Simulation summary

Calculations on B2 RuAl (space group Pm-3m) with PBEsol yield a density of states N(E) averaged over approximately E_F ± 0.2 eV of 0.774 states/eV per atom and a mean carrier speed at the Fermi energy of 5.688 10⁵ m/s.
Calculations on HfSiTe (space group P4/nmm) with r²SCAN yield a C33 of 30.43 GPa, a C44 of 18.21 GPa, a Poisson's ratio (Hill) of 0.187, a longitudinal wave velocity of the polycrystalline aggregate of 3.335 km/s, an isotropic aggregate V_S of 2.070 km/s and a θ_D from the mean sound velocity of 239.5 K.
Calculations on Sn3Pb3S2Se4 (space group P-3m1, No. 164) with PBEsol yield a K_0 of 57 GPa.
With PET-MAD-S 1.6+D3(BJ) (machine-learned potential), we obtain for HfS2I2 (space group P-1, No. 2) a softest optical mode frequency at q = 0 (negative if unstable) of 52.02 1/cm.
Calculations on Mn4Ni5 (space group I4/mmm) with r²SCAN+rVV10 (remark: not the ground state) yield a computed bandgap energy of 0.00 eV.
With rev-vdW-DF2, we obtain for VW2S4Se2 (space group P3m1, No. 156) (non-spin-polarized) a unit-cell edge length a of 3.204 Å, a unit-cell parameter c of 19.30 Å, a calculated density of 6.821 g/cc and a mean nearest-neighbor separation of 2.436 Å.
With r²SCAN+D3(BJ), we obtain for S2As2O9 (space group P21/c, No. 14) (P = 1.5 GPa) a mean atomic volume of 12.9 Å^3/atom. In experiments on S2As2O9 (P21/c) at ambient pressure, the volume is 14.13 Å³/atom (diffraction).
With PBEsol, we obtain for PtCoU2Ge (space group Pmc21, No. 26) a computed bandgap energy of 0.00 eV.
Calculations on HgCdCu4Br8 (space group Amm2, No. 38) with GFN1-xTB (tight binding) yield an electron effective mass m* of 0.55 m0.
With PBEsol, we obtain for GaHgSbTe (space group R3m, No. 160) a mean atomic volume of 31.4 Å^3/atom.
Calculations on SnFeNbLi (space group F-43m, No. 216) (+1% (001) biaxial strain, out-of-plane dimension fixed) with optB86b-vdW yield an energy relative to the unstrained structure of 3.023 meV/atom and a direction-averaged in-plane stress σ_ip (positive for tension) of 3.293 GPa.
Calculations on manganese mononitride (space group I4/mmm, No. 139) (-2% biaxial strain parallel to (100)) with HSE06 yield a computed bandgap energy of 0.00 eV.
Calculations on SbPbF7 (space group P-1, No. 2) (P = 4 GPa) with r²SCAN+rVV10 yield an electron effective mass m* of 1.09 m0.
Calculations on Hg2Au2La (space group I4/mmm, No. 139) with PBEsol+D3(BJ) yield a density of states N(E) averaged over approximately E_F ± 0.2 eV of 0.507 states/eV per atom.
With r²SCAN, we obtain for RhCoRu6Sc8 (space group Cmmm, No. 65) (under uniaxial strain of +4.5% in the [010] direction) a density of states N(E) averaged over approximately E_F ± 0.4 eV of 0.707 states/eV per atom, an energy relative to the unstrained structure of 19.95 meV/atom and an axial stress under uniaxial loading (tensile positive) of 8.500 GPa.
Calculations on Zn3Cd2MgTe6 (space group P3m1, No. 156) with PBEsol yield a computed bandgap energy of 0.90 eV.
With Stillinger-Weber (force field), we obtain for Cd6S2SeTe3 (space group P3m1, No. 156) a softest optical mode frequency at q = 0 (negative if unstable) of 30.91 1/cm.
Calculations on ZnCd2MgTe4 (space group P-42m, No. 111) with HSEsol yield a computed minimum direct band gap of 2.005 eV and a direction-averaged hole mass m_h (harmonic mean) of 0.270 m0.
With r²SCAN+D3(BJ), we obtain for Hf2ZrSe6 (space group P-31m, No. 162) a calculated density of 6.739 g/cc, a mean nearest-neighbor separation of 2.666 Å, a unit-cell edge length a of 6.509 Å, a unit-cell parameter c of 6.192 Å and an average of the 6 shortest interatomic distances from the Hf site of 2.663 Å.
Calculations on CaMgCo2Si2 (space group P-3m1) with PBEsol+SOC yield a net magnetization of 0.10 Bohr magnetons per atom.
With MACE-MPA-0 (machine-learned potential), we obtain for Sn2Pb2SeS3 (space group Cmmm, No. 65) a softest optical mode frequency at q = 0 (negative if unstable) of -112.8 1/cm.
With r²SCAN, we obtain for Ti2WNb3C6 (space group C2/m, No. 12) a unit-cell edge length a of 5.407 Å, a cell length b of 9.359 Å, a unit-cell parameter c of 5.391 Å, a calculated density of 8.141 g/cc, a mean nearest-neighbor separation of 2.188 Å and a ∠(a, c) of the conventional cell of 109.5 °.
With PET-MAD-S 1.6+D3(BJ) (machine-learned potential), we obtain for GaIn3P2Sb2 (space group Cm, No. 8) (remark: without LO-TO splitting) a highest Γ-point phonon frequency of 325 1/cm.
With HSE06, we obtain for GaY3O6 (space group Cmc21, No. 36) (remark: doubtful) a direction-averaged hole mass m_h (harmonic mean) of 1.835 m0.
Calculations on SnMn3 (space group Pm-3m, No. 221) with r²SCAN (remark: not the ground state) yield a θ_D from the mean sound velocity of 315.5 K.
With HSE06, we obtain for Pt2Hf2Se5Te3 (space group Pm, No. 6) a computed bandgap energy of 0.00 eV.
Calculations on PuMg2 (space group Fd-3m) with r²SCAN (remark: doubtful) yield a softest optical mode frequency at q = 0 (negative if unstable) of 41.18 1/cm.
With vdW-DF3-opt2, we obtain for GaAu2Zn (space group P63/mmc, No. 194) a computed bandgap energy of 0.00 eV.
Calculations on Rh3IrW4 (space group Fmm2, No. 42) with PBEsol yield a density of states N(E) averaged over approximately E_F ± 0.2 eV of 0.689 states/eV per atom.
Calculations on Pt2HfSSe5 (space group P3m1, No. 156) with r²SCAN+rVV10 yield a mean atomic volume of 22.3 Å^3/atom.
With rev-vdW-DF2, we obtain for CaAsS3 (space group R-3, No. 148) a computed minimum direct band gap of 2.031 eV.
With r²SCAN, we obtain for SnCaRb2Te4 (space group I-42m, No. 121) a G_VRH of 7.68 GPa, a Young's modulus (Voigt–Reuss–Hill average) of 19.89 GPa, a C11 of 28.43 GPa, a C12 of 6.45 GPa and a C13 of 8.72 GPa.